Calculated properties

## bromosilane (SiH₃Br) in Cmc2₁, no. 36
rVV10 results
average volume per atom: 16.8 Å3/atom

## w-aluminum nitride
r2SCAN results
average volume per atom: 10.4 Å3/atom
expt.: volume 10.43 Å³/atom (diffraction)

## NbMo7C4 in P3m1
r2SCAN+D3(BJ)-ATM results
average volume per atom: 12.6 Å3/atom

## MgCd₂SeSTe in Cm, no. 8
PBEsol results
average volume per atom: 28.2 Å3/atom

## Sc₂AlN₃ in I4/mmm, no. 139, under uniaxial strain of +0.75% in the [001] direction
SCAN results
average volume per atom: 10.5 Å3/atom

## lead selenide (PbSe) in R3̄m, no. 166
LDA results
remark: doubtful: it relaxed to a cell whose proportions differ from the given one's by over 8%
average volume per atom: 29.0 Å3/atom
expt.: PbSe (Fm-3m): volume 28.71 Å³/atom (diffraction)

## Cu2NiSiO4 in P2/m, -0.8% uniaxial strain along [001]
PBE0 results
average volume per atom: 10.0 Å3/atom

## NiAlGe in F4̄3m, no. 216
AM05 results
average volume per atom: 14.4 Å3/atom